Calculated properties

Calculations on Ca2HfO4 in Pbca with r²SCAN yield a calculated band gap Eg of 4.9 eV.
Calculations on CaAl2O4 in P21 with HSE06 with spin-orbit coupling yield a calculated band gap Eg of 6.0 eV.
With r²SCAN, we obtain for Sr4ZrN4 in P-1 a calculated band gap Eg of 1.3 eV.
With HSE, we obtain for BaLu2Se4 in Pnma a calculated band gap Eg of 2.1 eV.
With DD-r²SCANH with spin-orbit coupling, we obtain for wurtzite-derived Zn2PN3 a calculated band gap Eg of 4.8 eV. In experiments on it, the band gap is 4.2 eV (powder, N K-edge X-ray emission and absorption spectroscopy).
With HSE06 with spin-orbit coupling, we obtain for chalcopyrite CdSnP2 in I-42d a calculated band gap Eg of 1.1 eV. In the lab, CdSnP2 (I-42d) shows a band gap of 1.14 eV.
With r²SCAN+U, we obtain for NiSiO3 in C2/c a calculated band gap Eg of 3.6 eV.
Calculations on Sc4HfN5 in I4/mmm with r²SCAN yield a calculated band gap Eg of 0.0 eV.